Q: What does PET-OMat-S (machine-learned potential) give for TaZr2N3 (I4/mmm)?
A: The lowest ω_opt(Γ) (< 0 if imaginary) is 44.75 cm^-1.

Q: What does PBE give for InY₂N₃ (C2/c)?
A: The calculated density is 6.504 g/cm³, the mean nearest-neighbour (NN) spacing is 2.406 Å, the lattice constant a is 5.906 Å, the b-axis length is 10.29 Å, the c-axis lattice parameter is 5.956 Å and the angle between the a and c axes of the conventional cell is 109.3 degrees.

Q: What does r2SCAN give for an ultrathin sheet of CaH₂O₂?
A: The conduction-band effective mass is 0.76 m₀.

Task: estimate the PBEsol result for ZnHg₂PbTe₄ (Pmm2) (remark: doubtful: the gap is so narrow that the bands may be crossed or inverted).
Answer: calculated E_gap 0.06 eV

Task: estimate the PET-OMat-S (machine-learned potential) result for CuNi₂Mn (Cmmm) (+1% uniaxial strain along [100]) (remark: doubtful: it relaxed to a cell whose proportions differ from the given one's by over 8%).
Answer: E(ε) − E(0) 0.451 meV/atom and uniaxial tensile stress (negative in compression) 1.212 GPa

Task: estimate the PBE result for W2Ti2S3Se5 (Pm).
Answer: electronic density of states near the Fermi level (within about 0.4 eV) 0.554 states/eV per atom

Q: What does PBEsol give for rocksalt zirconium mononitride (Fm3̄m) (+1% biaxial strain in the (001) plane)?
A: The calculated E_gap is 0.00 eV.
In experiments on unstrained ZrN (NaCl type, Fm-3m), the band gap is 0 eV (a metal, no gap).

Q: What does r2SCAN give for TiSiP₂I₂ (Pm) (at 1 GPa)?
A: The electronic density of states near the Fermi level (within about 0.2 eV) is 0.250 states/eV per atom.

Task: estimate the LDA result for B1 silver(I) chloride.
Answer: cell volume per atom 19.2 A^3/atom
Experiment gives AgCl (Fm-3m) a volume of 21.33 Å³/atom (diffraction).

Task: estimate the LDA result for an ultrathin sheet of TaHf₂Se₆ (+3.2% biaxial strain in its plane).
Answer: work function Φ 5.22 eV

Task: estimate the PET-OMat-S (machine-learned potential) result for Ag2ClBr (Amm2) (remark: doubtful: it relaxed to a cell whose proportions differ from the given one's by over 8%).
Answer: cell volume per atom 24.1 A^3/atom

Task: estimate the PBE+D3(BJ) result for GaBNP (P6̄m2).
Answer: E_form -0.07 eV atom⁻¹

Task: estimate the GW (G0W0 from PBE) result for titanium orthosilicate (TiSiO₄) (I4₁md).
Answer: calculated minimum direct band gap 3.283 eV

Q: What does PBE give for M'-type lutetium tantalate (remark: doubtful: it includes the strain energy of another functional's geometry)?
A: The E_form is -3.18 eV atom⁻¹.

Q: What does PBEsol give for AlGa₃P₄ (Pmm2) (remark: without LO-TO splitting)?
A: The highest-frequency Γ mode without LO–TO splitting is 442 cm^-1.

Q: What does PET-MAD-S 1.6+D3(BJ) (machine-learned potential) give for W₂SSe₃ (P3m1) (+1.5% biaxial strain in the (0001) plane)?
A: The cell volume per atom is 20.5 A^3/atom.